When BaIr2B2 (I4/mmm) is measured, a = 3.935 Å.
Task: estimate the PBEsol result for BaIr₂B₂ in I4/mmm, no. 139.
Answer: lattice parameter a 3.912 angstrom and lattice constant c 11.32 angstrom

Q: What does PBEsol give for Ba₂AgO₂F in R3̄m, no. 166?
A: The V/N is 22.0 Å^3/atom.

Task: estimate the PET-OMAD-S+D3(BJ) (machine-learned potential) result for YAgS2 in C2.
Answer: formation energy per atom -1.46 eV per atom

Experimentally, V2O5 (Pmmn) has an electron affinity of 6.46 eV.
Task: estimate the HSE06+D3 result for a nanosheet of V₂O₅ in C2/m, no. 12 (2 layers).
Answer: E_vac − E_CBM 6.27 eV

Q: What does B3PW91 give for Cu₂HgGeS₂Se₂ in P1, no. 1?
A: The calculated E_g is 1.04 eV.

Task: estimate the PBEsol result for V(As)⁰ in ordered NbAs₀.₂₅P₀.₇₅ in Pc, no. 7 (32-atom cell, from the pure elements).
Answer: formation energy 3.85 eV

Task: estimate the HSE06 result for the (010) face of K₂AgVS₄ in Fddd, no. 70 (12.8 Å film).
Answer: nearest-neighbor distance averaged over all atoms 2.442 angstrom, extent of the slab's atomic coordinates along the surface normal 11.94 angstrom and shortest nearest-neighbor distance 2.129 angstrom

Task: estimate the r2SCAN result for a neutral In-on-P antisite (site 7 of 7) in In5Al3P7Sb in Pm (32-atom cell, from the pure elements) (remark: doubtful).
Answer: formation energy 2.58 eV

Task: estimate the r2SCAN result for CuSn₄ in P4/nbm, no. 125.
Answer: DOS within ~0.2 eV of E_F 0.422 states/eV per atom

Task: estimate the BEEF-vdW result for Cs₂MgSi in Cmcm, no. 63.
Answer: formation energy per atom 0.07 eV per atom

Q: What does r²SCAN+SOC give for V(F)⁰ (site 2 of 2) in RbPd₂F₅ in Imma, no. 74 (32-atom cell, from the pure elements) (remark: doubtful: it includes the strain energy of another functional's geometry)?
A: The formation energy is 2.55 eV.

Task: estimate the r2SCAN result for V₃Ta₂NbC₆ in P4mm, no. 99.
Answer: lattice parameter a 3.066 angstrom and lattice constant c 13.02 angstrom

Q: What does r2SCAN give for Ti₅Ge₂Bi in Fmmm, no. 69?
A: The lattice parameter a is 9.555 angstrom, the b-axis length is 9.557 angstrom and the lattice constant c is 12.14 angstrom.

Task: estimate the r²SCAN+SOC result for Mg₄IrCu in I422, no. 97.
Answer: DOS within ~0.4 eV of E_F 0.262 states/eV per atom

Task: estimate the r²SCAN+rVV10 result for V(Cr)⁰ in CrCuAl₂ in P4/mmm, no. 123 (32-atom cell, from the pure elements).
Answer: formation energy 0.20 eV

Q: What does PBEsol give for In(Ni) in awaruite (Ni₃Fe) (16.7% In)?
A: The mean distance between the dopant and its 12 nearest neighbours is 2.556 angstrom and the ΔV_atom/V_atom is 11.25 %.

Task: estimate the r2SCAN result for the (100) face of BaZnGe₃ in I4mm, no. 107 (4.7 Å film).
Answer: electron work function 3.73 eV

Task: estimate the rev-vdW-DF2 result for the (110) face of PtAgCu₂ in P4/mmm, no. 123 (3.9 Å film) (remark: doubtful).
Answer: DOS within ~0.2 eV of E_F 0.453 states/eV per atom

Q: What does r2SCAN give for Si substituting for Sb (site 3 of 3) in Ga4AlAs2Sb3 in Cm (1 in 9)?
A: The calculated max. energy gap near E_F is 0.796 eV and the calculated energy gap between occupied and unoccupied states is 0.000 eV.

Q: What does BEEF-vdW give for Mg(Pd)⁰ (next to 8 Mg and 6 Pd) in Mg₃HfPd₄ in P4/mmm, no. 123 (32-atom cell, from the pure elements)?
A: The formation energy is 1.36 eV.

Q: What does HSE06 give for Mg2Hf3ZrIn2 in Fmmm?
A: The calculated E_g is 0.00 eV.

Q: What does HSE06 give for K₄Pd₂H₆BrCl in Imm2, no. 44?
A: The excess enthalpy over a mechanical mixture of Amm2 K₂PdH₃Cl and Amm2 K₂PdH₃Br is 0.952 meV/atom.

Task: estimate the HSE06+D3 result for a nanosheet of In₂Te₅ in C2/m, no. 12 (4 layers).
Answer: nearest-neighbor distance averaged over all atoms 2.804 angstrom, z_max − z_min of the atomic positions 24.55 angstrom and mean layer spacing 6.841 angstrom

Q: What does r2SCAN give for Ti₃Co₃RuAl in C222₁, no. 20?
A: The DOS within ~0.4 eV of E_F is 0.396 states/eV per atom, the near-E_F spin polarization is 79.28 %, the max. atomic spin moment m_s is 1.213 μ_B and the excess enthalpy over a mechanical mixture of I4/mmm Ti₃Ru₄Al and I4/mmm Ti₃Co₄Al is 17.35 meV/atom.